DFT results

Crystal & Symmetry & System & experimental value & Functional & Remark & E_vac − EF [eV] \\
\hline
L12 AuCu3 (111) surface & No. 221 & 4.3 Å thin film & - & PBEsol & - & 5.1 \\
orthorhombic NiGe & Pnma & (001) surface, 8.6 Å film & - & r2SCAN & - & 4.6 \\
tetragonal Fe2Si (001) surface & No. 139 & 8.8 Å thin film & - & LDA & - & 4.6 \\
tetragonal LaCoSi (100) surface & No. 129 & 10.1 Å thin film & LaCoSi (P4/nmm): work function 2.7 eV & PBE & - & 2.9 \\
hexagonal TaSiC2 (11-20) surface & No. 186 & 8.1 Å thin film & - & PBE & - & 4.0 \\
HfZrN2 & I41/amd & (001) surface, 9.0 Å film & - & PBE & - & 2.2 \\
HfTiSi4 & F222 & (110) surface, 8.5 Å film & - & PBEsol & - & 4.2 \\
NbMoS3Se & - & 2D form & - & PBE & doubtful & 6.0 \\